Computed values

HSE06@PBE gives the (110) zinc telluride surface (6.6 Å film) a calculated smallest direct gap of 2.544 eV. Experimentally, bulk ZnTe (sphalerite, F-43m) has a band gap of 2.25 eV (at Γ).
HSE06@PBE gives a 2D slab of monoclinic ordered Mg0.5Zn0.5Cl2 in C2/m, #12 (2 layers) a calculated smallest direct gap of 6.065 eV.
HSE06 gives a 2D slab of CdI2-type hafnium disulfide (2 layers) a calculated smallest direct gap of 2.920 eV.
rSCAN gives the (010) orthorhombic Pb3HgSeTe3 surface in Amm2, #38 (6.1 Å film) a calculated smallest direct gap of 0.917 eV.
HSE06 predicts that the (001) B1 lead(II) sulfide surface (9.0 Å film) has a calculated smallest direct gap of 1.538 eV. When bulk PbS (rocksalt, Fm-3m) is measured, the smallest direct gap is 0.41 eV (300 K, direct).
PW91 predicts that chalcopyrite magnesium silicon nitride has a calculated smallest direct gap of 3.737 eV. In the lab, MgSiN2 (Pna21) shows a smallest direct gap of 6.35 eV (film, optical transmittance).
PBE predicts that a sheet of 3R-MoS2 in R3m (3 layers) has a calculated smallest direct gap of 1.616 eV.
HSE06 gives a 2D slab of monoclinic SnPtS4 in P2/m, #10 (1 layer) a calculated smallest direct gap of 2.657 eV.
LDA predicts that the (110) zinc-blende copper(I) bromide surface (8.1 Å film) (remark: doubtful: this method may have relaxed the cell to another structure than the given one) has a calculated smallest direct gap of 1.414 eV. When bulk CuBr (F-43m) is measured, the band gap is 3.07 eV (1.6 K).
PBEsol gives a (100) surface slab of NaAlSi (about 8 Å thick) (remark: doubtful: the gap is so narrow that the bands may be crossed or inverted) a calculated smallest direct gap of 0.065 eV.
HSEsol predicts that a 2D slab of monoclinic ordered Sn0.5Ge0.5F2 in P2_1, #4 (2 layers) has a calculated smallest direct gap of 5.179 eV.
r²SCAN predicts that the (11-20) rhombohedral ordered TiPtGe0.5Si0.5 surface in R3m, #160 (10.4 Å film) has a calculated smallest direct gap of 0.211 eV.
HSE06 predicts that zinc-blende Si0.5Ge0.5 in F-43m, #216 has a calculated smallest direct gap of 2.522 eV.
HSE06@PBE predicts that the (11-20) WZ indium phosphide surface (8.4 Å film) has a calculated smallest direct gap of 2.122 eV. As measured, InP (P63mc) has a band gap of 1.42 eV (nanostructure, 300 K, photoluminescence).
PBE0@PBE predicts that the (001) monoclinic lanthanum lutetium oxide surface in P2_1/m, #11 (13.3 Å film) has a calculated smallest direct gap of 4.955 eV. As measured, bulk LaLuO3 (perovskite, Pnma) has an optical gap of 5.6 eV.
HSE06@PBE gives a 2D slab of monoclinic Ge5SiAsP5 in Cm, #8 (1 layer) a calculated smallest direct gap of 2.413 eV.
PBE+D3(BJ) gives a 2D slab of trigonal WSSe in P3m1, #156 (2 layers) a calculated smallest direct gap of 1.210 eV. Measurements on WSSe (alloy, P63/mmc) find an optical gap of 1.77 eV (1 layer, micro-photoluminescence peak).
PBEsol predicts that rhombohedral GaBAsSb in R3m, #160 has a calculated smallest direct gap of 0.782 eV.
r2SCAN+D3(BJ) gives a 2D slab of tetragonal copper indium telluride in P-4m2, #115 (2 layers) a calculated smallest direct gap of 0.756 eV. In experiments on bulk CuInTe2 (chalcopyrite, I-42d), the band gap is 0.95 eV (298 K).
HSEsol gives a (110) film of Ge2N2O (about 9 Å thick, with Sb for the outermost N) a calculated smallest direct gap of 1.685 eV.
PBE0@PBE predicts that the (11-20) rhombohedral GaTaC2 surface in R3m, #160 (3.4 Å film) has a calculated smallest direct gap of 2.325 eV.
HSE06@PBE gives trigonal ordered Ga0.5Al0.5N in P3m1, #156 a calculated smallest direct gap of 4.220 eV.
PBE0@PBE gives ilmenite-type zinc metastannate in R-3, #148 a calculated smallest direct gap of 3.928 eV. When it is measured, the optical gap is 3.7 eV (at an unstated temperature, by optical absorption).
HSE06@PBE predicts that a 2D slab of monoclinic ordered WSe0.5Te1.5 in C2/m, #12 (1 layer) has a calculated smallest direct gap of 1.730 eV.